Cu2HfSc (P4/mmm), (110) facet, 11.3 Å thick layer by DFT (PBEsol) => surface formation energy 1.66 J m-2
SnTiHf2S8 (Cm), sheet, 2 monolayers by PBE+D3(BJ) => direction-averaged hole mass m_h (harmonic mean) 0.397 m0
MoW3Ta (Fmm2), (010) facet, 6.7 Å thick layer by DFT (PBEsol) => WF 4.88 eV
BiVO4 (bismuth vanadate) (P4/nbm) by r2SCAN meta-GGA => theoretical energy gap 1.64 eV
CdPbTe2 (R-3m), Bi_Cd center, 25% Bi-doped by DFT (PBE) (remark: doubtful) => average DOS within approximately ±0.4 eV of the Fermi level 0.245 states/eV per atom
ZrHf2SSe5 (P3m1), In_Hf center (site 1 of 2), 1 of 14 replaced by PBE+D3(BJ) => lattice parameter along the a axis 3.712 Å, unit-cell edge length c 17.97 Å, mean dopant–neighbour distance over the 6 closest atoms 2.762 Å, per-atom volume change ΔV/V_0 -0.215 %
vanadium aluminum carbide MAX phase, P_C center, 1 of 8 replaced by DFT (PBEsol) (remark: doubtful) => energy of substitution 1.97 eV
Mo3Se4S2, sheet by r²SCAN+rVV10 (remark: doubtful: it includes the strain energy of another functional's geometry) => enthalpy of formation -0.78 eV atom⁻¹
Al3Si (P6_3/mmc) by DFT-LDA => enthalpy of formation 0.10 eV atom⁻¹
GaInN2 (Pmn2_1), (100) facet, 5.0 Å thick layer by DFT (PBEsol) => theoretical lowest direct bandgap 0.609 eV [measured: In0.5Ga0.5N (alloy, wurtzite, P63mc): band gap 1.75 eV (film, 295 K, optical absorption)]
Ga4AlP2As3 (R3m), (11-20) surface, 3.9 Å film by optB88-vdW (remark: doubtful: it includes the strain energy of another functional's geometry) => surface formation energy 0.66 J m-2
PdCo2Mn (P4mm), (110) facet, 7.8 Å thick layer by DFT (PBE) => net spin moment 1.94 μB per atom
B20 MnSi (P213) by DFT (PBEsol) => average DOS within approximately ±0.2 eV of the Fermi level 0.658 states/eV per atom, spin polarization ratio near the Fermi energy -46.25 %, maximum spin magnetic moment on a single atom 1.011 Bohr magnetons [measured: ordered moment 0.4 μB (cubic B20, for Mn, helimagnetic ordered state)]
Al2YN3 (Cmc2_1), (110) facet, 5.0 Å thick layer by DFT (PBEsol) => IP 3.51 eV
GaInO3 (R32), Zn_In center, 1 of 8 replaced by DFT (PBEsol) => total magnetic moment per cell 0.999 Bohr magnetons, maximum spin magnetic moment on a single atom 0.087 Bohr magnetons
AuLaBaSi3 (Amm2), Bi_Si center (site 1 of 6), 1 of 12 replaced by PW91 (remark: doubtful: it includes the strain energy of another functional's geometry) => energy of substitution 0.17 eV
CdZnTe2 (P3m1), Tl substituting for Cd, 1 in 9 by DFT (PBE) => lattice parameter along the a axis 4.527 Å, unit-cell edge length c 7.506 Å, mean dopant–neighbour distance over the 4 closest atoms 2.998 Å, per-atom volume change ΔV/V_0 1.460 %
SnGe7Si2 (R3m) by DFT-LDA => average DOS within approximately ±0.4 eV of the Fermi level 0.072 states/eV per atom
Nb2SiC (P4/mmm), (110) facet, 7.3 Å thick layer by PET-OMAD-S (machine-learned potential) => surface formation energy 0.62 J m-2
SnGe (C2/m), Si_Ge center, 5.56% Si-doped, under +4.5% (010) epitaxial strain by DFT (PBEsol) => lattice parameter along the a axis 6.405 Å, lattice constant b 5.135 Å, unit-cell edge length c 6.282 Å, mean dopant–neighbour distance over the 8 closest atoms 2.911 Å, per-atom volume change ΔV/V_0 -0.785 %
C49 zirconium disilicide, (001) facet, 7.4 Å thick layer by r2SCAN meta-GGA => theoretical energy gap 0.00 eV [measured: bulk ZrSi2 (Cmcm): band gap 0 eV (metallic, no gap)]
ZrHf3Ge2Si6 (C2) by r2SCAN meta-GGA => average DOS within approximately ±0.4 eV of the Fermi level 0.289 states/eV per atom
AlGaIn2As4 (R3m), Si_Ga center, 1 of 4 replaced by PET-OMAD-S+D3(BJ) (machine-learned potential) => energy of substitution 0.83 eV
NbTiSiGe (Cm), Ta_Ti center, 1 of 8 replaced by r2SCAN meta-GGA (remark: doubtful: it includes the strain energy of another functional's geometry) => energy of substitution 0.76 eV